Calculated properties

At the r2SCAN+rVV10 level, calcium tellurate in Pbcn, no. 60 shows a B<sub>0</sub> of 98 GPa. According to r²SCAN, Zr<sub>9</sub>S<sub>2</sub> in I4<sub>1</sub>/amd, no. 141 has a crystallographic density D<sub>x</sub> of 6.35 g/cm³, a decomposition energy (negative if stable) of -6 meV per atom, a cohesive energy per atom of 5.88 eV/atom and a density of states at the Fermi energy of 0.93 per eV per atom. At the HSE06+D3 level, CuCd<sub>2</sub>GaTe<sub>4</sub> in I-42m, no. 121 shows a computed electronic band gap of 1.51 eV. At the r²SCAN level, ordered AgIn<sub>0.5</sub>Ga<sub>0.5</sub>Te<sub>2</sub> in I-4, no. 82 shows a crystallographic density D<sub>x</sub> of 5.84 g/cm³, a decomposition energy (negative if stable) of 2 meV per atom and a cohesive energy per atom of 2.86 eV/atom. At the r2SCAN+rVV10 level, the (101) surface of Tl2Cu2ZrTe4 in C2/m shows a surface energy γ of 0.36 J/m2. According to r2SCAN+U, Lu7CoW8O32 in C2 has an enthalpy of formation of -2.81 eV/atom. At the r2SCAN+U level, Mg<sub>3</sub>MnO<sub>4</sub> in I4/mmm, no. 139 shows a crystallographic density D<sub>x</sub> of 4.06 g/cm³ and a decomposition energy (negative if stable) of 24 meV per atom. At the r²SCAN level, Pa2SnSb3 in P-4m2 shows an average volume per atom of 27.3 Å³ per atom. At the r2SCAN+rVV10 level, Ba<sub>2</sub>CaMgAl<sub>2</sub>F<sub>14</sub> in C2/c, no. 15 shows a modulus of elasticity in shear of 37 GPa and a Young's modulus (Y) of 96 GPa. According to HSE, Sc<sub>3</sub>GaO<sub>6</sub> in R-3, no. 148 has an enthalpy of formation of -3.28 eV/atom. According to HSE, ZnIn<sub>2</sub>SnO<sub>6</sub> in Ibca, no. 73 has a computed lowest direct bandgap of 2.65 eV and a computed fundamental gap including spin–orbit effects of 2.65 eV. According to r²SCAN, B2 TiRe has an average vacancy-set energy of 2.09 eV. According to r²SCAN, dizirconium carbide in P-3m1, no. 164 (spin polarisation off) has an enthalpy of formation of -0.69 eV/atom. According to r²SCAN, SrCa<sub>5</sub>O<sub>6</sub> in C2/m, no. 12 has a crystallographic density D<sub>x</sub> of 3.70 g/cm³, a decomposition energy (negative if stable) of 19 meV per atom and a cohesive energy per atom of 5.60 eV/atom. At the r2SCAN+rVV10 level, La<sub>4</sub>Bi<sub>3</sub>Br in I4/mmm, no. 139 shows an elongation of the Wulff polyhedron of 1.06, an equilibrium morphology flatness of 1, a weighted surface energy of the Wulff shape of 0.61 J/m2 and an energy of formation for a particle 5 nanometres in size of -1.180 eV/atom. At the r2SCAN+rVV10 level, the (10-1) surface of Ba3Sn2S7 in P21/c shows a surface energy γ of 0.58 J/m2. At the HSEsol level, Cu2CdSiSe3S in Cm shows a computed electronic band gap of 1.71 eV. At the r2SCAN+U+rVV10 level, PtVO<sub>4</sub> in I4<sub>1</sub>md, no. 109 shows a modulus of elasticity in shear of 104 GPa and a Young's modulus (Y) of 277 GPa. Experiment gives NbB2 (P6/mmm) a formation enthalpy of -251.2 kJ/mol (298 K). According to r²SCAN, AlB2-type NbB2 in P6/mmm has an enthalpy of formation of -0.76 eV/atom. At the r²SCAN level, V3Cr3C in Fd-3m shows an enthalpy of formation of -0.09 eV/atom. At the G0W0@r2SCAN level, ScAsO<sub>3</sub> in P2<sub>1</sub>/m, no. 11 shows a computed minimum direct gap minus fundamental gap from G0W0, excluding exciton binding of 0.33 eV. At the r²SCAN level, a (100)-oriented surface of tilasite (CaMg(AsO<sub>4</sub>)F) shows an IP of 7.31 eV. According to r²SCAN, the LaMg<sub>2</sub>Pd (041) surface in Cmcm, no. 63 has a surface energy γ of 0.98 J/m2. According to the Bethe-Salpeter equation (on r2SCAN's bands), α-zinc orthovanadate (gap: HSE06) has an E<sub>b</sub>^BSE (lowest singlet exciton) of 0.955 eV, a first bright exciton energy above S<sub>1</sub> of 197 meV, an offset above S<sub>1</sub> of the lowest singlet exciton that is not optically dark of 0.000 meV, a total oscillator strength f<sub>tot</sub> of the first bright exciton of 0.58 per nm³, a f<sub>osc</sub> (first bright exciton, optimal polarization) of 1.7 per nm³ and a singlet–triplet energy gap ΔE<sub>ST</sub> of 255.8 meV. At the r²SCAN level, the HfZrN (011) surface in Pmn2<sub>1</sub>, no. 31 shows a surface energy γ of 2.22 J/m2. According to r²SCAN, K<sub>2</sub>CuSb in Cmcm, no. 63 has an average volume per atom of 32.5 Å³ per atom. According to the study of adsorption in BEEF-vdW (on RPBE's structures), the ditungsten boride (001) surface in I4/mcm, no. 140 has a standard deviation of the hydrogen adsorption energy over the BEEF-vdW ensemble of 0.06 eV. At the r2SCAN+U level, PbNi7Ge12O32 in Cm shows an enthalpy of formation of -1.63 eV/atom. Experimentally, AgNbO3 (Pbcm) has a volume of 12.15 Å³/atom (292 K, diffraction). At the r²SCAN level, silver niobate in C2/m, no. 12 shows an average volume per atom of 16.1 Å³ per atom. At the r²SCAN level, MoMn<sub>16</sub>Rh<sub>15</sub>Si<sub>16</sub> in Cm, no. 8 shows a B<sub>0</sub> of 151 GPa. According to r²SCAN, BaGdAgTe<sub>3</sub> in Cmcm, no. 63 has an average volume per atom of 33.2 Å³ per atom. According to r2SCANh, Mg<sub>16</sub>HfGe<sub>8</sub>Si<sub>7</sub>N<sub>32</sub> in Cm, no. 8 has a magnetic moment of 0.00 μ_B/atom.